Calculated properties

With r2SCAN, we obtain for strontium nickelate (space group Pm-3m, cubic) a bulk modulus of 159 GPa.

As measured, Li4WO5 (P-1) has an optical gap of 4.12 eV (powder, absorption onset in UV-Vis diffuse reflectance). With HSE06, we obtain for Li4WO5 (space group I4) a calculated least direct gap of 4.91 eV.

Calculations on In2BaP2 (space group P2_1/m, monoclinic) with r2SCAN+rVV10 yield a formation energy of -0.77 eV per atom.

Calculations on NbZr3Se8 (space group R-3m, rhombohedral) with r2SCAN+rVV10 yield a shear modulus of 19 GPa and a Young's modulus of 47 GPa.

With r2SCAN, we obtain for Ga6Ti (space group I4/mmm, tetragonal) a volume of 16.6 Å³ per atom.

Calculations on cubic perovskite PaKO3 with r2SCAN yield a net magnetic moment of 0.00 μB per atom.

With a test of r2SCAN+U's magnetic order (no splitting calculated), we obtain for La3VO6 (space group Cmc21) (remark: not an altermagnet) a mean altermagnetic splitting in HSE06 of 0.000 eV.

With r2SCAN, we obtain for HfK2O3 (space group P6_3/mcm, hexagonal) a bulk modulus of 86 GPa.

Calculations on K2WSe4 (space group Pnma) with r2SCAN+rVV10 yield a volume of 30.8 Å³ per atom.

With r2SCAN, we obtain for low quartz (silicon dioxide) a net magnetic moment of 0.00 μB per atom.

Calculations on Au5Sc3 (space group P4/mmm, tetragonal) (pH: 7) with a Pourbaix diagram (r2SCAN, with tabulated energies of ions and oxides) yield a driving force to decompose in water at pH 7 and 1.23 V of 2.68 eV per atom, a share of its atoms other than O and H that dissolve or leave as gas at pH 7 and 1.23 V of 0.00 % and a volume of the solids with oxygen that it turns into at pH 7 and 1.23 V, over its own of 0.6.

Measurements on FeMnB2 (alloy, Pnma) find a saturation moment per atom of 0.6816 μB (magnetometry). With r2SCAN, we obtain for FeMnB2 (space group Amm2, orthorhombic) a largest atomic moment of 2.47 μB, a magnetisation of 1.55 T, a size of the spin polarisation at Fermi level of 19 % and a lead of parallel spins over the best other order of 43 meV per magnetic atom.